Computed values

When TiNiGa (P-62m) is calculated with r2SCAN, the volume is 13.6 Å³ per atom. Experiment gives it a volume of 14.08 Å³/atom (diffraction).
When Ag$_{2}$MgF$_{6}$ (P2$_{1}$/c) is calculated with r2SCAN, the net moment is 0.00 μB per atom.
When Li3TaS4 (I-42m) is calculated with HSE06, the volume is 21.8 Å³ per atom.
We ran r2SCAN+rVV10 on TlCuCrF6 (C2/c) and found that its spin polarisation of a current along its best direction is 0.0 %, its largest altermagnetic splitting is 0.00 eV and its mean altermagnetic splitting is 0.000 eV.
We ran r2SCAN on La$_{2}$MgBi$_{4}$ (P-4m2) and found that its volume is 33.2 Å³ per atom.
We ran PBE on TlI-type thallium chloride (Cmcm) and found that its energy of formation is -1.03 eV per atom. Experimentally, TlCl (Pm-3m) has a formation enthalpy of -204.9 kJ/mol (298 K).
We ran r2SCAN on Rb$_{3}$CrS$_{4}$ (Ccc2) and found that its energy of formation is -1.12 eV per atom.
When ScFeC$_{2}$ (P4/nmm) (nonmagnetic calculation) is calculated with r2SCAN, the density is 5.16 g/cm³, the cohesive energy is 6.18 eV/atom and the states at Fermi level is 0.72 per eV per atom.
When Ba$_{2}$NiSbO$_{6}$ (R-3m) is calculated with r2SCAN+U, the energy of formation is -2.23 eV per atom.
We ran r2SCAN+rVV10 on Cs$_{2}$MnCl$_{4}$F$_{2}$ (I4/mmm) and found that its net moment is 0.00 μB per atom.
When brownmillerite Sr$_{2}$In$_{2}$O$_{5}$ (Ima2) is calculated with r2SCAN, the net moment is 0.00 μB per atom.
We ran r2SCAN+rVV10 on mercurous nitrate (C2/m) and found that its energy of formation is -0.37 eV per atom.
We ran r2SCAN+U on HgMn3O6 (C2/m) and found that its energy of formation is -1.65 eV per atom.
We ran r2SCAN+U+rVV10 on RbCrCl$_{3}$ (Cmcm) and found that its volume is 25.7 Å³ per atom.
When VPt$_{3}$ (Pm-3m) is calculated with r2SCAN+rVV10, the energy of formation is -0.52 eV per atom. In experiments on VPt3 (I4/mmm), the formation enthalpy is -110 kJ/mol, or -0.284 eV/atom (direct synthesis calorimetry at 1473 K).
When In3GaS4 (Cm) is calculated with r2SCAN, the energy of formation is -0.71 eV per atom.